With r2SCAN, we obtain for Ni3Ga (space group #139) a mean atomic volume of 11 Å^3/atom.
With r2SCAN, we obtain for Sr2Pt2SiGe5 (space group #38) a mean atomic volume of 20 Å^3/atom.
With GFN1-xTB (tight binding), we obtain for Al7PAs6 (space group #160) a mean atomic volume of 22 Å^3/atom.
With Stillinger-Weber (force field), we obtain for Hg4ZnSeTe4 (space group #119) ((001) in-plane biaxial strain of -1%) a mean atomic volume of 31 Å^3/atom.
Calculations on LuMoN2 (space group #166) with PBEsol yield a mean atomic volume of 11 Å^3/atom.
Calculations on Ru3RhCo3 (space group #160) with r2SCAN (remark: doubtful) yield a mean atomic volume of 13 Å^3/atom.
With PET-OMat-S (machine-learned potential), we obtain for tetragonal CaTiO3 (space group #140) ((001) in-plane biaxial strain of -3%) a mean atomic volume of 11 Å^3/atom. As measured, unstrained CaTiO3 (I4/mcm) has a volume of 11.76 Å³/atom (298 K, diffraction).
Calculations on Pt4Cd2InGa (space group P4/mmm) with PET-MAD-S 1.6 (machine-learned potential) yield a mean atomic volume of 17 Å^3/atom.
Calculations on Zr4BN3 (space group #221) with r2SCAN+SOC yield a mean atomic volume of 13 Å^3/atom.
With MACE-MPA-0 (machine-learned potential), we obtain for MnFeGe2 (space group P4/mmm) (-1.5% biaxial strain in the (100) plane) a mean atomic volume of 12 Å^3/atom.
Calculations on TiO2-II (space group Pbcn) with PBEsol yield a mean atomic volume of 10 Å^3/atom. Experiment gives TiO2 (P42/mnm) a volume of 10.39 Å³/atom (diffraction).
With PET-MAD-S 1.6 (machine-learned potential), we obtain for LaYSbBi (space group R3m) (-1% uniaxial strain along [11-20]) a mean atomic volume of 33 Å^3/atom.
Calculations on Cd2HgZnSe4 (space group #46) with PET-OMat-S (machine-learned potential) yield a mean atomic volume of 28 Å^3/atom.
With SevenNet-l3i5 (machine-learned potential), we obtain for CuSnCl3 (space group #6) (remark: doubtful) a mean atomic volume of 30 Å^3/atom.
With mBEEF, we obtain for TaP (space group #225) a mean atomic volume of 16 Å^3/atom.
With PET-MAD-S 1.6 (machine-learned potential), we obtain for CsTaAs2O8 (space group C2/m) a mean atomic volume of 18 Å^3/atom.